Computed values

crystal; symmetry; case; method; remark; result; experiment
colquiriite lithium calcium hexafluoroaluminate; -; -; DFT-PBE; -; E_form -3.57 eV per atom; -
wurtzite ZnS; P63mc; on the r2SCAN structure; HSE06 with spin-orbit coupling; -; calculated bandgap 3.42 eV; band gap 3.91 eV (2H, 2 K, gap at Gamma)
Nb5Si3 (pentaniobium trisilicide); I4/mcm; -; DFT-r2SCAN; -; cohesive energy E_coh 6.49 eV per atom; -
vulcanite CuTe; Pmmn; -; r2SCAN+D4; -; "unit cell dimension a 3.241 Å; lattice parameter b 3.976 Å; lattice parameter c 7.089 Å"; a = 3.154, b = 4.093, c = 6.962 Å (vulcanite, orthorhombic Pmmn, on the paper's own axes)
hexagonal rhenium diboride; P63/mmc; -; rev-vdW-DF2; -; bulk modulus B_0 343 GPa; bulk modulus 317 GPa (polycrystal, 300 K, resonant ultrasound spectroscopy)
Ba2Cl2Cu3O4; I4/mmm; -; PBE0; -; volume 19.5 Å³ per atom; volume 19.10 Å³/atom (diffraction)
AlB2-type magnesium diboride; -; -; SCAN; -; "longitudinal elastic wave velocity 11.0 km/s; v_T 6.87 km/s; characteristic Debye temperature Θ 1037 K"; Debye temperature 750 K (calorimetric, from zero-field background analysis, specific heat)
Ba3NiTa2O9 (barium nickel tantalate); P-3m1; -; DFT-HSE06; -; Ni spin moment 1.75 Bohr magnetons; -
ThS (thorium monosulphide); Fm-3m; -; BEEF-vdW, with its ensemble's spread; -; E_form -1.83 eV per atom; formation enthalpy -399.6 kJ/mol (cubic, 298 K)
B2 TiCo; Pm-3m; -; revPBE+D3; -; E_form -0.44 eV per atom; formation enthalpy -82.6 kJ/mol (298 K, direct synthesis calorimetry)
orthorhombic copper metagermanate; -; -; r2SCANh; -; calculated smallest valence-to-conduction band separation at the same k-point 3.58 eV; CuGeO3 (dehydrated dioptase type, R-3): band gap 3.47 eV (powder, 300 K, UV-VIS reflectance)
KPb2Cl5 (potassium lead chloride); P21/c; -; BLYP; -; volume 35.2 Å³ per atom; volume 27.44 Å³/atom (diffraction)
tetragonal BiOBr; P4/nmm; -; revTPSS; it relaxed far from the starting structure; "unit cell dimension a 3.922 Å; lattice parameter c 9.955 Å"; a = 3.926, c = 8.103 Å (PbFCl type, 298 K)
Re4Si7; Cm; -; r2SCAN+D3; -; "unit cell dimension a 23.038 Å; lattice parameter b 3.127 Å; lattice parameter c 8.258 Å; crystallographic angle β 92.73 °"; -
AsNaS2; P21/c; on the r2SCAN structure; r2SCAN0; -; calculated bandgap 2.81 eV; band gap 2.23 eV
SrB4O7 (strontium tetraborate); Pmn21; -; PET-OMATPES (a learned potential that was trained on r2SCAN), at its own relaxed structure and not DFT's; -; volume 8.4 Å³ per atom; volume 8.42 Å³/atom (diffraction)
scheelite-type strontium molybdate(VI); -; -; PBE0; the highest polar mode's; ω_TO(Γ) 827 cm⁻¹; -
Cs2Ge3MgSe8; P212121; on the r2SCAN+rVV10 structure; r2SCAN0; -; calculated bandgap 3.36 eV; band gap 2.04 eV (orthorhombic)
rock-salt europium monoselenide; -; -; PBE0; -; magnetic moment 3.50 μB/atom; saturation moment per atom 3.5 μB (rock salt, 0 K, saturation magnetisation)
tetradymite-type Sb2Te2Se; R-3m; -; vdW-DF2; -; "unit cell dimension a 4.414 Å; lattice parameter c 32.070 Å"; a = 4.188, c = 29.937 Å (tetradymite type)
BaGa2Ge2O8; P21/c; -; revPBE; of the electrons alone, at long wavelengths; "index of refraction (n) 1.74; double refraction 0.0289"; -
BPt2; P63/mmc; -; r2SCAN0; -; magnetic moment 0.09 μB/atom; -
EuF2 (europous fluoride); Fm-3m; -; vdW-DF-cx; -; magnetic moment 2.33 μB/atom; -
Al2Ca3O12Si3; Ia-3d; -; revPBE+D3; -; "G (polycrystalline average) 102 GPa; E_iso 252 GPa; effective isotropic Poisson ratio 0.235; C11 304 GPa; C12 85.9 GPa; C13 85.9 GPa"; shear modulus 107 GPa (grossular garnet), Poisson's ratio 0.237 (grossular garnet, 300 K, isotropic average from elastic moduli), C11 321.7 GPa (grossular, garnet, single crystal, 298 K, 99 mol% grossular), C12 91 GPa (295 K, Brillouin scattering)